First-principles data

| compound | symmetry | functional | result | observed |
|---|---|---|---|---|
| 4H-tin(IV) sulfide | - | Boltzmann equation in r²SCAN+rVV10 | fraction of the phonon thermal conductivity carried by interband tunneling at 300 K (r2SCAN BTE) 0.87 %; highest-to-lowest directional ratio of lattice thermal conductivity κl at 300 K obtained by solving the BTE with r2SCAN force constants 8.61; κ_lat along the lowest-conductivity axis (T = 300 K, BTE, r²SCAN) 1.85 W/m-K; r2SCAN BTE mode-averaged phonon linewidth normalized by frequency at 300 K 1.85 %; Tr(κL)/3 at 300 K from DFT (r2SCAN) and the Boltzmann transport equation 11.22 W/m-K; r²SCAN+rVV10 κl,avg at T = 300 K and grain size d = 20 nm 3.49 W/m-K | SnS2 (P-3m1): thermal conductivity = 3.45 W/(m K) (nanostructure, 16 nm, in the basal plane, 295 K, microfabricated thermoelectric measurement platform) |
| monoclinic AgCd₂GaSe₄ | Cm | r²SCAN+rVV10 | volume per atom 26.4 Å3/atom | - |